Relaxed structures from a DFT study of Mn on Ta's site in LiTaO3 (R3c)

They can include metastable forms and reference structures, such as a clean host or a free molecule. Learned potentials proposed many of the starting structures, and made any amorphous part.

A periodic cell (Li16MnO48Ta15, charge -1, net moment 3 μB), relaxed in HSE06 with forces of up to 0.14 eV/Å left:
80
Lattice="5.1374 -8.8982 0 -5.1374 -8.8982 0 -5.1374 -2.9661 -9.201" pbc="T T T"
Li -5.141 -11.836 -9.189
Li -7.669 -7.423 -9.19
Li -2.584 -7.439 -9.19
Li 0.002 -11.863 -9.016
Ta -5.139 -14.832 -8.472
Ta -7.737 -10.395 -8.464
Ta -2.544 -10.408 -8.463
Ta -5.128 -5.899 -8.462
O -4.181 -19.561 -7.46
O -4.145 -16.144 -7.505
O -1.64 -15.059 -7.533
O -6.77 -15.029 -7.509
O -4.49 -13.309 -7.513
O -6.686 -11.688 -7.528
O -1.515 -11.636 -7.457
O -4.197 -10.6 -7.517
O -7.079 -8.855 -7.52
O -1.942 -8.84 -7.537
O -4.132 -7.235 -7.513
O -4.572 -4.391 -7.459
Li -0.013 -8.998 -6.851
Li -5.137 -8.901 -6.899
Li -2.471 -13.312 -6.848
Li -2.647 -4.391 -6.847
Ta -2.567 -16.318 -6.188
Ta -5.135 -11.869 -6.188
Mn 0.002 -11.865 -6.213
Ta -2.568 -7.42 -6.189
O -3.552 -17.616 -5.207
O -3.172 -14.778 -5.234
O -6.156 -13.158 -5.23
O -0.996 -13.087 -5.232
O -3.516 -12.065 -5.204
O -0.557 -10.387 -5.23
O -5.768 -10.334 -5.226
O -3.567 -8.73 -5.221
O -0.936 -7.656 -5.229
O -6.064 -7.625 -5.22
O -3.196 -5.907 -5.212
O -3.578 -3.216 -5.229
Li 0.001 -14.775 -4.637
Li -2.516 -10.408 -4.63
Li 2.527 -10.411 -4.63
Li 0.004 -5.934 -4.54
Ta -2.51 -13.332 -3.928
Ta -0.013 -8.96 -3.925
Ta -5.139 -8.9 -3.881
Ta -2.615 -4.41 -3.927
O -1.631 -17.999 -2.911
O -1.541 -14.656 -2.932
O -4.163 -13.577 -2.936
O 0.937 -13.567 -2.899
O -1.941 -11.817 -2.9
O -4.143 -10.209 -2.906
O 1.01 -10.202 -2.894
O -1.646 -9.13 -2.934
O -4.495 -7.378 -2.913
O 0.602 -7.393 -2.939
O -1.567 -5.716 -2.933
O -1.944 -2.901 -2.939
Li 0 -11.867 -2.299
Li -2.539 -7.395 -2.279
Li 2.535 -7.404 -2.28
Li 0.007 -3.004 -2.281
Ta -0.004 -14.84 -1.582
Ta -2.568 -10.377 -1.581
Ta 2.577 -10.388 -1.582
Ta 0.002 -5.934 -1.609
O -1.001 -16.142 -0.609
O -0.627 -13.304 -0.618
O -3.564 -11.67 -0.59
O 1.573 -11.691 -0.613
O -0.932 -10.591 -0.612
O -3.197 -8.851 -0.613
O 1.958 -8.867 -0.596
O -1.022 -7.223 -0.627
O -3.521 -6.151 -0.589
O 1.633 -6.173 -0.625
O -0.601 -4.393 -0.631
O -0.929 -1.696 -0.607

A periodic cell (Li16MnO48Ta15, charge -2, net moment 4 μB), relaxed in HSE06:
80
Lattice="5.1374 -8.8982 0 -5.1374 -8.8982 0 -5.1374 -2.9661 -9.201" pbc="T T T"
Li -2.586 -7.456 -9.193
Li -7.658 -7.423 -9.199
Li 0.02 -11.91 -8.998
Ta -5.138 -14.834 -8.473
Ta -7.736 -10.391 -8.462
Ta -2.537 -10.409 -8.456
Ta -5.115 -5.947 -8.491
O -4.445 -4.478 -7.62
O -4.175 -19.529 -7.473
O -4.145 -16.146 -7.506
O -1.633 -15.065 -7.528
O -6.773 -15.034 -7.516
O -4.49 -13.314 -7.508
O -6.679 -11.686 -7.524
O -1.528 -11.672 -7.484
O -4.192 -10.601 -7.511
O -7.072 -8.856 -7.516
O -1.929 -8.849 -7.521
O -4.122 -7.282 -7.529
Li -5.133 -8.904 -6.904
Li -2.654 -4.381 -6.858
Li -2.438 -13.331 -6.839
Li -0.02 -9.016 -6.812
Ta -2.574 -16.312 -6.186
Ta -5.13 -11.874 -6.183
Mn 0.001 -11.879 -6.215
Ta -2.559 -7.41 -6.179
O -3.554 -17.608 -5.2
O -3.186 -14.781 -5.231
O -6.145 -13.164 -5.226
O -1.023 -13.155 -5.212
O -3.515 -12.057 -5.199
O -5.769 -10.333 -5.224
O -0.679 -10.2 -5.178
O -3.568 -8.72 -5.211
O -6.066 -7.624 -5.214
O -0.941 -7.563 -5.202
O -3.223 -5.9 -5.221
O -3.537 -3.219 -5.206
Li -0.009 -14.776 -4.654
Li -2.535 -10.38 -4.62
Li 2.509 -10.414 -4.649
Li 0.016 -5.915 -4.507
Ta -2.491 -13.325 -3.925
Ta -0.05 -8.959 -3.921
Ta -5.143 -8.896 -3.883
Ta -2.625 -4.401 -3.927
O -1.632 -17.992 -2.907
O -1.553 -14.661 -2.904
O -4.17 -13.566 -2.944
O 0.929 -13.564 -2.889
O -1.919 -11.801 -2.913
O -4.141 -10.203 -2.913
O 1 -10.195 -2.89
O -1.653 -9.082 -2.863
O -4.497 -7.378 -2.909
O 0.623 -7.344 -2.936
O -1.572 -5.722 -2.938
O -1.944 -2.9 -2.934
Li 0.006 -11.858 -2.293
Li -2.533 -7.374 -2.263
Li 2.518 -7.398 -2.279
Li 0.011 -3.02 -2.281
Ta -0.005 -14.844 -1.58
Ta -2.573 -10.378 -1.581
Ta 2.575 -10.387 -1.587
Ta 0.013 -5.95 -1.632
O -3.559 -11.726 -0.659
O -0.623 -4.408 -0.666
O -0.988 -16.149 -0.597
O -0.627 -13.31 -0.61
O 1.564 -11.692 -0.615
O -0.936 -10.597 -0.602
O -3.207 -8.867 -0.595
O 1.952 -8.865 -0.597
O -1.02 -7.229 -0.629
O -3.511 -6.15 -0.599
O 1.641 -6.176 -0.621
O -0.939 -1.712 -0.625
Li -0.009 -8.864 0.001

A periodic cell (Li16MnO48Ta15, charge -3, net moment 5 μB), relaxed in HSE06:
80
Lattice="5.1374 -8.8982 0 -5.1374 -8.8982 0 -5.1374 -2.9661 -9.201" pbc="T T T"
Li -0.006 -11.861 -8.946
Ta -5.139 -14.832 -8.474
Ta -7.721 -10.371 -8.478
Ta -2.572 -10.398 -8.475
Ta -5.115 -5.924 -8.477
O -4.187 -19.41 -7.606
O -1.642 -11.719 -7.609
O -4.437 -4.466 -7.602
O -4.148 -16.147 -7.509
O -1.639 -15.062 -7.517
O -6.77 -15.028 -7.511
O -4.487 -13.309 -7.516
O -6.687 -11.684 -7.511
O -4.225 -10.585 -7.519
O -7.054 -8.839 -7.521
O -1.941 -8.842 -7.522
O -4.128 -7.268 -7.517
Li -5.138 -8.9 -6.916
Li -2.43 -13.323 -6.838
Li -0.041 -9.02 -6.83
Li -2.66 -4.345 -6.814
Ta -2.585 -16.309 -6.18
Ta -5.129 -11.888 -6.181
Mn 0.001 -11.863 -6.165
Ta -2.555 -7.403 -6.178
O -3.55 -17.635 -5.21
O -3.248 -14.824 -5.211
O -1.1 -13.314 -5.18
O -6.084 -13.198 -5.209
O -3.503 -12.053 -5.205
O -5.757 -10.339 -5.213
O -0.702 -10.193 -5.172
O -3.568 -8.718 -5.207
O -6.075 -7.631 -5.207
O -0.938 -7.574 -5.208
O -3.213 -5.9 -5.214
O -3.332 -3.196 -5.175
Li -0.001 -14.801 -4.636
Li -7.719 -10.4 -4.639
Li -2.539 -10.385 -4.625
Li 0.001 -5.932 -4.484
Ta -2.489 -13.348 -3.922
Ta -0.035 -8.967 -3.92
Ta -5.139 -8.9 -3.885
Ta -2.605 -4.379 -3.915
O -1.63 -18.003 -2.912
O -1.576 -14.674 -2.86
O -4.21 -13.574 -2.944
O 0.919 -13.551 -2.91
O -1.924 -11.812 -2.907
O -4.141 -10.206 -2.909
O 1.009 -10.228 -2.905
O -1.645 -9.093 -2.862
O -4.497 -7.377 -2.916
O 0.63 -7.368 -2.941
O -1.555 -5.763 -2.942
O -1.903 -2.924 -2.863
Li -0.001 -11.868 -2.298
Li -2.517 -7.369 -2.261
Li 2.504 -7.397 -2.25
Li 0.024 -3.026 -2.261
Ta 0.001 -5.932 -1.653
Ta 0.001 -14.844 -1.583
Ta -2.571 -10.375 -1.582
Ta 2.577 -10.382 -1.579
O 1.913 -8.847 -0.654
O -1.011 -7.238 -0.652
O 1.637 -6.159 -0.651
O -0.989 -16.134 -0.607
O -0.621 -13.302 -0.609
O -3.563 -11.72 -0.65
O 1.569 -11.687 -0.601
O -0.934 -10.596 -0.601
O -3.2 -8.867 -0.608
O -3.479 -6.122 -0.649
O -0.619 -4.405 -0.65
O -0.942 -1.69 -0.602
Li -0.018 -8.85 -0.008
Li -2.509 -4.451 0
Li 2.544 -4.494 -0.008

A periodic cell (Li16MnO48Ta15, charge -4, net moment 4 μB), relaxed in HSE06:
80
Lattice="5.1374 -8.8982 0 -5.1374 -8.8982 0 -5.1374 -2.9661 -9.201" pbc="T T T"
Li -5.142 -11.82 -9.199
Li -0.008 -11.85 -8.942
Ta -5.124 -14.856 -8.515
Ta -7.72 -10.365 -8.477
Ta -2.552 -10.422 -8.507
Ta -5.119 -5.919 -8.478
O -4.189 -19.405 -7.606
O -1.636 -11.736 -7.604
O -4.43 -4.464 -7.604
O -4.139 -16.161 -7.511
O -1.64 -15.056 -7.517
O -6.782 -15.025 -7.51
O -4.52 -13.326 -7.483
O -6.699 -11.684 -7.512
O -4.232 -10.587 -7.519
O -1.972 -8.861 -7.49
O -7.043 -8.842 -7.516
O -4.14 -7.265 -7.519
Li -5.118 -8.906 -6.921
Li -2.446 -13.324 -6.834
Li -0.056 -9.025 -6.833
Li -2.643 -4.357 -6.825
Ta -2.59 -16.309 -6.181
Ta -5.106 -11.885 -6.214
Mn -0.001 -11.867 -6.163
Ta -2.527 -7.389 -6.214
O -3.548 -17.637 -5.207
O -3.25 -14.824 -5.211
O -1.096 -13.323 -5.176
O -6.084 -13.177 -5.18
O -3.488 -12.052 -5.204
O -5.769 -10.344 -5.207
O -0.705 -10.192 -5.172
O -3.568 -8.691 -5.184
O -6.081 -7.624 -5.207
O -0.923 -7.571 -5.209
O -3.222 -5.894 -5.208
O -3.343 -3.179 -5.174
Li -7.704 -10.399 -4.624
Li -2.548 -10.366 -4.649
Li -5.13 -5.909 -4.62
Li -0.002 -5.917 -4.491
Ta -2.595 -4.396 -3.956
Ta -2.489 -13.343 -3.92
Ta -0.04 -8.961 -3.921
Ta -5.122 -8.922 -3.925
O -1.643 -18.005 -2.911
O -1.589 -14.672 -2.858
O -4.211 -13.569 -2.943
O 0.912 -13.554 -2.909
O -1.911 -11.813 -2.903
O -4.132 -10.221 -2.912
O 0.996 -10.223 -2.905
O -1.648 -9.085 -2.862
O -4.535 -7.397 -2.878
O 0.637 -7.367 -2.938
O -1.553 -5.774 -2.936
O -1.934 -2.942 -2.837
Li 0.021 -11.873 -2.294
Li -2.531 -7.37 -2.26
Li 0.007 -3.029 -2.265
Li 2.519 -7.404 -2.245
Ta -0.002 -5.935 -1.653
Ta 0.026 -14.84 -1.616
Ta -2.576 -10.376 -1.584
Ta 2.605 -10.367 -1.616
O -0.994 -16.113 -0.575
O -0.634 -13.303 -0.598
O -3.559 -11.723 -0.648
O 1.569 -11.664 -0.581
O -0.939 -10.588 -0.604
O -3.2 -8.868 -0.607
O 1.901 -8.844 -0.646
O -1.006 -7.243 -0.647
O -3.463 -6.12 -0.647
O 1.63 -6.149 -0.648
O -0.622 -4.404 -0.65
O -0.927 -1.689 -0.605
Li 2.557 -4.496 -0.002
Li -2.517 -4.433 -0.023

A periodic cell (Li16MnO48Ta15, net moment 4 μB), relaxed in HSE06 with forces of up to 0.21 eV/Å left:
80
Lattice="5.1374 -8.8982 0 -5.1374 -8.8982 0 -5.1374 -2.9661 -9.201" pbc="T T T"
Li -5.118 -11.877 -9.178
Li -7.675 -7.413 -9.197
Li -2.585 -7.442 -9.169
Li 0.006 -11.88 -9.11
Ta -5.153 -14.843 -8.474
Ta -7.717 -10.392 -8.48
Ta -2.539 -10.411 -8.454
Ta -5.121 -5.892 -8.458
O -4.205 -19.525 -7.481
O -4.13 -16.118 -7.489
O -6.779 -15.03 -7.508
O -1.628 -15.026 -7.524
O -4.511 -13.298 -7.524
O -6.696 -11.677 -7.509
O -4.19 -10.604 -7.508
O -7.077 -8.844 -7.526
O -1.943 -8.841 -7.537
O -4.131 -7.224 -7.506
O -4.551 -4.356 -7.488
O -1.505 -11.655 -7.444
Li -2.603 -13.333 -6.969
Li -5.126 -8.903 -6.885
Li -0.022 -8.963 -6.848
Li -2.635 -4.416 -6.85
Mn 0.082 -11.786 -6.303
Ta -2.54 -16.321 -6.195
Ta -5.134 -11.874 -6.183
Ta -2.573 -7.427 -6.183
O -0.535 -10.366 -5.261
O -3.577 -3.191 -5.257
O -3.541 -17.582 -5.193
O -3.089 -14.723 -5.242
O -6.16 -13.156 -5.216
O -0.839 -13.106 -5.174
O -3.482 -12.093 -5.221
O -5.756 -10.339 -5.222
O -3.562 -8.738 -5.214
O -0.931 -7.652 -5.235
O -6.045 -7.634 -5.227
O -3.192 -5.905 -5.207
Li -2.489 -10.43 -4.688
Li 2.555 -10.382 -4.558
Li -5.099 -5.983 -4.586
Li -0.029 -5.985 -4.544
Ta -0.013 -8.955 -3.925
Ta -5.133 -8.917 -3.875
Ta -2.618 -4.427 -3.911
Ta -2.631 -13.345 -3.844
O -1.638 -18.011 -2.923
O -1.579 -14.64 -2.909
O 0.906 -13.56 -2.913
O -4.224 -13.544 -2.902
O -1.921 -11.823 -2.93
O -4.145 -10.216 -2.894
O 1.01 -10.193 -2.894
O -1.646 -9.134 -2.944
O -4.513 -7.369 -2.92
O 0.586 -7.358 -2.947
O -1.591 -5.713 -2.911
O -1.962 -2.901 -2.941
Li 0.005 -11.865 -2.295
Li -2.577 -7.417 -2.307
Li 2.525 -7.428 -2.299
Li -0.043 -2.971 -2.225
Ta -0.011 -14.839 -1.579
Ta -2.561 -10.382 -1.589
Ta 2.57 -10.393 -1.576
Ta -0.021 -5.961 -1.567
O -1.004 -16.141 -0.607
O -0.629 -13.305 -0.607
O -3.559 -11.677 -0.596
O 1.572 -11.691 -0.607
O -0.928 -10.598 -0.621
O -3.188 -8.852 -0.618
O 1.963 -8.865 -0.59
O -1.025 -7.251 -0.602
O -3.521 -6.155 -0.592
O 1.618 -6.174 -0.616
O -0.609 -4.4 -0.615
O -0.92 -1.702 -0.623

A periodic cell (Li16MnO48Ta15, charge +1, net moment 3 μB), relaxed in HSE06 with forces of up to 0.15 eV/Å left:
80
Lattice="5.1374 -8.8982 0 -5.1374 -8.8982 0 -5.1374 -2.9661 -9.201" pbc="T T T"
Li -2.593 -16.309 -9.172
Li -5.129 -11.865 -9.168
Li -2.564 -7.431 -9.175
Li -0.007 -11.863 -9.143
Ta -5.153 -14.827 -8.486
Ta -7.729 -10.399 -8.462
Ta -2.531 -10.426 -8.45
Ta -5.128 -5.915 -8.478
O -4.219 -19.542 -7.458
O -4.105 -16.105 -7.514
O -6.764 -15.065 -7.509
O -1.607 -14.994 -7.482
O -4.522 -13.29 -7.532
O -6.697 -11.675 -7.506
O -1.488 -11.69 -7.468
O -4.181 -10.612 -7.501
O -1.916 -8.873 -7.515
O -7.094 -8.84 -7.518
O -4.126 -7.235 -7.514
O -4.482 -4.363 -7.522
Li -5.09 -17.746 -6.96
Li -2.629 -13.317 -6.964
Li -5.138 -8.913 -6.88
Li -2.571 -4.452 -6.856
Mn 0.107 -11.935 -6.362
Ta -2.54 -16.311 -6.184
Ta -5.134 -11.864 -6.181
Ta -2.587 -7.451 -6.194
O -3.577 -3.206 -5.272
O -3.579 -17.585 -5.209
O -3.127 -14.734 -5.223
O -6.155 -13.165 -5.225
O -0.797 -13.169 -5.24
O -3.479 -12.104 -5.228
O -0.596 -10.501 -5.196
O -5.763 -10.336 -5.222
O -3.578 -8.742 -5.217
O -0.92 -7.725 -5.241
O -6.053 -7.634 -5.221
O -3.163 -5.921 -5.209
Li -5.166 -14.822 -4.634
Li -2.598 -10.419 -4.555
Li 2.517 -10.399 -4.619
Li -5.07 -6.019 -4.524
Ta -5.154 -8.911 -3.871
Ta -2.601 -4.44 -3.911
Ta -2.647 -13.346 -3.833
Ta 0.034 -8.817 -3.836
O -1.916 -11.803 -2.961
O -1.972 -2.9 -2.955
O -1.644 -18.01 -2.918
O -1.58 -14.629 -2.917
O 0.908 -13.572 -2.934
O -4.219 -13.52 -2.872
O -4.128 -10.208 -2.914
O 0.987 -10.192 -2.929
O -1.62 -9.103 -2.927
O -4.521 -7.358 -2.935
O 0.647 -7.321 -2.904
O -1.567 -5.714 -2.901
Li 0.001 -11.869 -2.29
Li -2.593 -7.405 -2.286
Li -0.041 -2.927 -2.264
Li 2.593 -7.411 -2.228
Ta -0.013 -14.828 -1.583
Ta -2.561 -10.373 -1.587
Ta 2.564 -10.392 -1.59
Ta -0.029 -5.923 -1.517
O -1.025 -16.139 -0.628
O -0.63 -13.298 -0.62
O -3.568 -11.672 -0.605
O 1.557 -11.691 -0.628
O -0.934 -10.592 -0.619
O 1.956 -8.862 -0.602
O -3.185 -8.843 -0.624
O -1.026 -7.236 -0.593
O -3.536 -6.162 -0.584
O 1.605 -6.15 -0.577
O -0.648 -4.388 -0.578
O -0.934 -1.713 -0.629

A periodic cell (Li16MnO48Ta15, charge +2), relaxed in DD-RSH-CAM with forces of up to 0.13 eV/Å left:
80
Lattice="5.1374 -8.8982 0 -5.1374 -8.8982 0 -5.1374 -2.9661 -9.201" pbc="T T T"
Li -2.599 -16.317 -9.153
Li -5.122 -11.888 -9.152
Li -2.547 -7.393 -9.151
Li 0.002 -11.861 -9.055
Ta -5.137 -14.831 -8.494
Ta -7.765 -10.401 -8.447
Ta -2.521 -10.427 -8.444
Ta -5.133 -5.873 -8.449
O -4.252 -19.548 -7.553
O -4.102 -16.096 -7.511
O -6.751 -15.089 -7.516
O -1.608 -15.018 -7.464
O -4.554 -13.296 -7.519
O -6.731 -11.675 -7.465
O -1.493 -11.718 -7.547
O -4.17 -10.641 -7.492
O -7.125 -8.854 -7.493
O -1.931 -8.888 -7.47
O -4.108 -7.182 -7.488
O -4.538 -4.32 -7.542
Li -5.085 -17.787 -6.973
Li -7.709 -13.403 -6.968
Li -2.62 -13.32 -6.968
Li -5.137 -8.903 -6.874
Ta -2.54 -16.315 -6.196
Ta -5.154 -11.846 -6.195
Ta -2.574 -7.446 -6.196
Mn 0.005 -11.894 -6.148
O -0.783 -13.057 -5.47
O -0.625 -10.612 -5.521
O -3.716 -3.074 -5.492
O -3.624 -17.59 -5.215
O -3.139 -14.753 -5.197
O -6.189 -13.142 -5.191
O -3.506 -12.143 -5.213
O -5.735 -10.33 -5.213
O -3.588 -8.7 -5.208
O -6.081 -7.652 -5.203
O -0.928 -7.695 -5.195
O -3.134 -5.859 -5.219
Li -5.135 -14.828 -4.794
Li -2.515 -19.127 -4.482
Li -2.733 -10.42 -4.481
Li -5.019 -6.057 -4.485
Ta -5.139 -8.898 -3.869
Ta -2.742 -13.369 -3.794
Ta 0.075 -8.734 -3.791
Ta -2.466 -4.591 -3.794
O -1.55 -14.585 -2.954
O 0.939 -13.574 -2.997
O -1.951 -11.815 -2.999
O 1.016 -10.193 -2.992
O -1.58 -9.158 -2.966
O -2.004 -2.939 -2.971
O -1.635 -18.042 -2.932
O -4.102 -10.187 -2.929
O -4.532 -7.349 -2.938
O -4.273 -13.533 -2.828
O 0.691 -7.319 -2.831
O -1.546 -5.826 -2.829
Li -0.001 -11.868 -2.334
Li -2.472 -16.316 -2.217
Li -2.615 -7.495 -2.222
Li -0.046 -2.88 -2.233
Ta 0.001 -14.814 -1.584
Ta -2.547 -10.391 -1.587
Ta 2.553 -10.396 -1.586
Ta 0.004 -5.93 -1.393
O -1.038 -16.094 -0.651
O -3.128 -8.837 -0.66
O -0.949 -1.754 -0.656
O -0.604 -13.292 -0.629
O 1.551 -11.677 -0.624
O -3.578 -11.65 -0.601
O -0.932 -10.617 -0.625
O 1.973 -8.858 -0.618
O -3.517 -6.166 -0.614
O -0.979 -7.251 -0.532
O 1.643 -6.123 -0.532
O -0.647 -4.409 -0.527

A periodic cell (Li16MnO48Ta15, charge +2), relaxed in DD-RSH-CAM with forces of up to 0.13 eV/Å left:
80
Lattice="5.1374 -8.8982 0 -5.1374 -8.8982 0 -5.1374 -2.9661 -9.201" pbc="T T T"
Li -7.692 -16.288 -9.173
Li -2.596 -16.324 -9.174
Li -5.114 -11.888 -9.174
Li 0.002 -11.866 -9.184
Ta -5.138 -14.831 -8.505
Ta -7.73 -10.397 -8.465
Ta -2.547 -10.398 -8.465
Ta -5.137 -5.906 -8.465
O -4.267 -19.53 -7.507
O -4.091 -16.078 -7.515
O -6.743 -15.107 -7.521
O -1.594 -15.006 -7.468
O -4.573 -13.294 -7.522
O -6.754 -11.673 -7.464
O -1.501 -11.724 -7.504
O -4.174 -10.646 -7.506
O -7.13 -8.851 -7.508
O -1.922 -8.905 -7.473
O -4.101 -7.19 -7.502
O -4.505 -4.333 -7.507
Li -5.068 -17.715 -6.993
Li -7.669 -13.453 -6.993
Li -2.673 -13.335 -6.992
Li -5.137 -8.904 -6.878
Mn 0.002 -11.867 -6.447
Ta -2.539 -16.314 -6.184
Ta -5.154 -11.847 -6.181
Ta -2.575 -7.446 -6.184
O -0.847 -13.124 -5.25
O -0.666 -10.499 -5.25
O -3.617 -3.07 -5.253
O -3.606 -17.562 -5.21
O -3.126 -14.737 -5.221
O -6.208 -13.141 -5.213
O -3.538 -12.136 -5.204
O -5.745 -10.323 -5.224
O -3.587 -8.713 -5.217
O -0.922 -7.709 -5.217
O -6.068 -7.648 -5.216
O -3.123 -5.886 -5.215
Li -5.134 -14.832 -4.87
Li -2.558 -19.179 -4.519
Li -2.658 -10.429 -4.52
Li -5.045 -5.99 -4.523
Ta -5.138 -8.899 -3.879
Ta -2.68 -13.36 -3.818
Ta 0.048 -8.795 -3.816
Ta -2.504 -4.544 -3.816
O 0.93 -13.569 -2.975
O -1.938 -11.811 -2.977
O 1.015 -10.206 -2.971
O -1.631 -18.049 -2.933
O -1.57 -14.612 -2.92
O -4.099 -10.182 -2.928
O -1.593 -9.127 -2.926
O -4.538 -7.352 -2.935
O -1.969 -2.946 -2.932
O -4.223 -13.553 -2.833
O 0.653 -7.357 -2.835
O -1.56 -5.779 -2.83
Li 0.001 -11.869 -2.302
Li -2.497 -16.338 -2.234
Li -2.621 -7.47 -2.236
Li -0.016 -2.896 -2.242
Ta -0.013 -14.825 -1.587
Ta -2.551 -10.378 -1.59
Ta 2.571 -10.403 -1.589
Ta 0.002 -5.933 -1.467
O -1.034 -16.114 -0.634
O -0.61 -13.296 -0.631
O 1.557 -11.679 -0.626
O -3.576 -11.642 -0.6
O -0.934 -10.609 -0.626
O 1.987 -8.87 -0.606
O -3.153 -8.837 -0.637
O -3.536 -6.174 -0.598
O -0.936 -1.738 -0.633
O -1.006 -7.227 -0.534
O 1.629 -6.157 -0.535
O -0.613 -4.406 -0.54

A periodic cell (Li16MnO48Ta15, charge +1, net moment 1 μB), relaxed in DD-RSH-CAM with forces of up to 0.12 eV/Å left:
80
Lattice="5.1374 -8.8982 0 -5.1374 -8.8982 0 -5.1374 -2.9661 -9.201" pbc="T T T"
Li -2.596 -16.307 -9.182
Li -5.124 -11.863 -9.172
Li -2.571 -7.431 -9.183
Li -0.004 -11.865 -9.131
Ta -5.155 -14.824 -8.491
Ta -7.719 -10.395 -8.466
Ta -2.532 -10.424 -8.455
Ta -5.127 -5.91 -8.469
O -4.205 -19.544 -7.466
O -4.097 -16.083 -7.515
O -6.752 -15.079 -7.504
O -1.596 -15.013 -7.476
O -4.538 -13.293 -7.531
O -6.686 -11.657 -7.507
O -1.48 -11.687 -7.477
O -4.166 -10.634 -7.5
O -1.925 -8.883 -7.511
O -7.115 -8.844 -7.512
O -4.111 -7.215 -7.513
O -4.503 -4.363 -7.516
Li -5.073 -17.736 -6.988
Li -2.639 -13.317 -6.992
Li -5.132 -8.916 -6.892
Li -2.579 -4.44 -6.847
Mn 0.112 -11.913 -6.373
Ta -2.545 -16.307 -6.187
Ta -5.133 -11.864 -6.182
Ta -2.581 -7.455 -6.192
O -3.564 -3.235 -5.278
O -3.6 -17.572 -5.217
O -3.119 -14.739 -5.214
O -6.155 -13.152 -5.223
O -0.809 -13.167 -5.232
O -3.489 -12.126 -5.224
O -0.599 -10.529 -5.21
O -5.743 -10.343 -5.218
O -3.587 -8.729 -5.221
O -6.072 -7.653 -5.218
O -0.928 -7.742 -5.233
O -3.137 -5.935 -5.197
Li -0.051 -5.917 -4.652
Li 2.516 -10.4 -4.609
Li -2.626 -10.422 -4.549
Li -5.058 -6.026 -4.53
Ta -5.154 -8.91 -3.878
Ta -2.608 -4.427 -3.919
Ta -2.661 -13.351 -3.823
Ta 0.044 -8.804 -3.829
O -1.93 -11.808 -2.968
O -1.987 -2.899 -2.951
O -1.634 -18.026 -2.918
O -1.576 -14.613 -2.912
O 0.92 -13.587 -2.931
O -4.215 -13.53 -2.855
O -4.114 -10.189 -2.918
O 0.999 -10.18 -2.935
O -1.602 -9.127 -2.933
O -4.543 -7.362 -2.934
O 0.634 -7.327 -2.887
O -1.557 -5.693 -2.899
Li 0.004 -11.867 -2.294
Li -2.594 -7.4 -2.287
Li -0.043 -2.914 -2.261
Li 2.601 -7.41 -2.219
Ta -0.009 -14.826 -1.584
Ta -2.56 -10.374 -1.589
Ta 2.566 -10.394 -1.59
Ta -0.04 -5.908 -1.516
O -1.033 -16.12 -0.627
O -0.616 -13.301 -0.615
O -3.576 -11.653 -0.607
O 1.549 -11.672 -0.628
O -0.943 -10.607 -0.62
O 1.978 -8.864 -0.603
O -3.162 -8.846 -0.623
O -1.031 -7.215 -0.589
O -3.548 -6.176 -0.582
O 1.588 -6.167 -0.575
O -0.633 -4.386 -0.567
O -0.944 -1.729 -0.623

A periodic cell (Li16MnO48Ta15, net moment 2 μB), relaxed in DD-RSH-CAM with forces of up to 0.12 eV/Å left:
80
Lattice="5.1374 -8.8982 0 -5.1374 -8.8982 0 -5.1374 -2.9661 -9.201" pbc="T T T"
Li -5.147 -11.861 -9.194
Li -7.661 -7.428 -9.179
Li -2.561 -7.407 -9.184
Li 0.013 -11.866 -9.08
Ta -5.12 -14.839 -8.481
Ta -7.755 -10.391 -8.46
Ta -2.559 -10.391 -8.47
Ta -5.131 -5.891 -8.455
O -4.223 -19.562 -7.488
O -4.126 -16.125 -7.505
O -6.757 -15.073 -7.529
O -1.625 -15.072 -7.532
O -4.541 -13.306 -7.504
O -6.728 -11.68 -7.501
O -1.538 -11.654 -7.47
O -4.198 -10.621 -7.52
O -7.105 -8.859 -7.516
O -1.971 -8.853 -7.513
O -4.119 -7.199 -7.499
O -4.574 -4.368 -7.456
Li -7.721 -13.411 -6.995
Li -5.144 -8.887 -6.896
Li -2.51 -13.34 -6.844
Li -0.014 -8.979 -6.842
Mn -0.108 -11.821 -6.29
Ta -2.558 -16.322 -6.186
Ta -5.156 -11.85 -6.191
Ta -2.562 -7.414 -6.185
O -1.029 -13.045 -5.253
O -0.599 -10.36 -5.268
O -3.567 -17.594 -5.204
O -3.147 -14.772 -5.241
O -6.238 -13.111 -5.224
O -3.566 -12.09 -5.189
O -5.749 -10.315 -5.231
O -3.574 -8.695 -5.213
O -6.07 -7.634 -5.216
O -0.943 -7.648 -5.214
O -3.167 -5.847 -5.238
O -3.663 -3.063 -5.186
Li 0.002 -14.744 -4.663
Li -2.536 -19.195 -4.551
Li -5.071 -14.856 -4.561
Li -2.53 -10.406 -4.622
Ta -2.523 -13.328 -3.923
Ta -0.01 -8.96 -3.92
Ta -5.121 -8.892 -3.878
Ta -2.522 -4.531 -3.829
O -1.622 -18.037 -2.926
O -1.522 -14.63 -2.941
O -4.168 -13.623 -2.936
O 0.951 -13.563 -2.935
O -1.965 -11.821 -2.898
O -4.127 -10.188 -2.908
O 1.029 -10.216 -2.925
O -1.626 -9.153 -2.93
O -4.508 -7.374 -2.907
O 0.593 -7.416 -2.915
O -1.557 -5.783 -2.886
O -1.96 -2.945 -2.927
Li -2.573 -16.325 -2.317
Li -0.007 -11.871 -2.29
Li 0.029 -3.002 -2.272
Li -2.556 -7.467 -2.231
Ta -0.005 -14.839 -1.588
Ta -2.559 -10.385 -1.584
Ta 2.578 -10.395 -1.585
Ta 0.046 -5.96 -1.559
O -1.008 -16.119 -0.606
O -0.599 -13.301 -0.63
O 1.57 -11.677 -0.609
O -3.572 -11.644 -0.58
O -0.936 -10.61 -0.613
O 1.984 -8.87 -0.6
O -3.164 -8.842 -0.623
O -1.003 -7.214 -0.588
O -3.519 -6.165 -0.602
O 1.661 -6.174 -0.606
O -0.564 -4.415 -0.624
O -0.937 -1.721 -0.613
